First-principles data

DFT-LDA run on AgCuSn [I4/mmm, #139] (remark: doubtful: it includes the strain energy of another functional's geometry) finished: heat of formation = 0.10 eV atom⁻¹
GGA-PBE run on Co₅Ni₃Ge₅Si₃ [Pm, #6] finished: heat of formation = -0.34 eV atom⁻¹
PBE+D3(BJ) run on ordered W₀.₅Mo₀.₅Te₂ [P2₁/m, #11] finished: heat of formation = -0.16 eV atom⁻¹
GGA-PBE run on LiZnN [F4̄3m, #216] finished: heat of formation = -0.28 eV atom⁻¹ [observed: formation enthalpy = -137 kJ/mol (powder, high-temperature oxide melt drop solution calorimetry)]
GGA-PBEsol run on ordered Pd₂Ge₀.₅Si₀.₅ [P6̄, #174] (remark: doubtful: it includes the strain energy of another functional's geometry) finished: heat of formation = -0.68 eV atom⁻¹
GGA-PBEsol run on Mg4AsBr4Cl [P-6] finished: heat of formation = -1.30 eV atom⁻¹
GGA-PBEsol run on TaVO₅ [P2₁/m, #11] finished: heat of formation = -2.53 eV atom⁻¹
r²SCAN run on pseudobrookite-type MgTi₂O₅ (remark: doubtful: it includes the strain energy of another functional's geometry) finished: heat of formation = -3.29 eV atom⁻¹ [observed: formation enthalpy = -2509 kJ/mol (298 K, NIST-JANAF thermochemical tables)]
PBE+rVV10L run on GeSb₂Se₂Te₂ [R3m, #160], nanosheet, 1L (remark: doubtful: it includes the strain energy of another functional's geometry) finished: heat of formation = -0.12 eV atom⁻¹
DFT-LDA run on BiSc₃Se₂Te₃S, nanosheet (remark: doubtful: it includes the strain energy of another functional's geometry) finished: heat of formation = -1.18 eV atom⁻¹
PET-OMat-S (machine-learned potential) run on Ge18SnSi [Cm] finished: heat of formation = 0.01 eV atom⁻¹
PET-OMat-S (machine-learned potential) run on ordered Mg₀.₂₅Cd₀.₂₅Hg₀.₂₅Zn₀.₂₅Te [I4̄, #82] finished: heat of formation = -0.49 eV atom⁻¹